Sr2MgH6 (No. 164), +2% uniaxial strain along [11-20]; mBEEF; volume 12.8 Å³ per atom
CClN (R3m); HSE06+D3; volume 21.3 Å³ per atom [expt.: CClN (Pmmn): volume = 21.63 Å³/atom (diffraction)]
K2PdF3I (No. 38); DFT (PBEsol); volume 20.9 Å³ per atom
LaNiSn2 (No. 63); PET-OMat-S (machine-learned potential); volume 23.8 Å³ per atom
ordered WTe1.75S0.25 (No. 6), +0.75% biaxial strain in the (001) plane; r2SCAN+D3(BJ); volume 25.3 Å³ per atom
Al4N2AsSb (No. 25), +1% biaxial strain in the (100) plane; r2SCAN meta-GGA (remark: doubtful: the k-mesh, or the interpolation on it, may be too coarse); volume 16.7 Å³ per atom
ordered GaTe0.5Se0.5 (No. 186), +0.8% biaxial strain in the (0001) plane; PET-OMat-S+D3(BJ) (machine-learned potential); volume 27.5 Å³ per atom
MoCo2IrSi5 (No. 8); DFT (PBEsol); volume 13.9 Å³ per atom
Cu4HfZrSe6 (Pm), -0.8% uniaxial strain along [010]; PET-OMAD-S+D3(BJ) (machine-learned potential); volume 19.2 Å³ per atom
Mg4Sc5Ni (P4/mmm), +1% uniaxial strain along [001]; MACE-MPA-0 (machine-learned potential); volume 22.2 Å³ per atom
PtB2SiO6 (No. 148); CHGNet 0.3.0 (machine-learned potential); volume 9.1 Å³ per atom
MgHg4Zn2Te7 (No. 44); SevenNet-l3i5+D3(BJ) (machine-learned potential); volume 32.8 Å³ per atom
Nb3C2 (No. 63); HSE06 hybrid DFT; volume 12.4 Å³ per atom
Sn3Ge12Si (R3m), +0.8% biaxial strain in the (0001) plane; r2SCAN meta-GGA; volume 25.2 Å³ per atom
AgAlTe2 (Fdd2); r2SCAN meta-GGA; volume 30.7 Å³ per atom [expt.: AgAlTe2 (I-42d): volume = 29.31 Å³/atom (diffraction)]
C2N2 (No. 61), -1% biaxial strain in the (001) plane; r2SCAN+D3(BJ); volume 15.8 Å³ per atom
TaAlSi (No. 151); DFT (PBEsol); volume 15.3 Å³ per atom
beta-Mg2V2O7; r2SCAN meta-GGA; volume 12.0 Å³ per atom [expt.: volume = 12.13 Å³/atom (diffraction)]
Ba2Sr4N3H3 (No. 12); PET-MAD-S 1.6 (machine-learned potential); volume 20.8 Å³ per atom
AgIn6Sn (P4/mmm); DFT (PBEsol); volume 24.2 Å³ per atom
Ge2SeTe (Pmn21); r2SCAN+rVV10; volume 26.0 Å³ per atom
D019 WCo3 (P63/mmc), +2.4% biaxial strain in the (0001) plane; r2SCAN meta-GGA (remark: doubtful); volume 11.7 Å³ per atom [expt.: unstrained WCo3 (P63/mmc): volume = 11.69 Å³/atom (diffraction)]
NbW3S5Te3 (No. 156), +3% biaxial strain in the (0001) plane; rev-vdW-DF2; volume 21.8 Å³ per atom
La2AgSi (No. 225); PET-OMAD-S (machine-learned potential); volume 25.2 Å³ per atom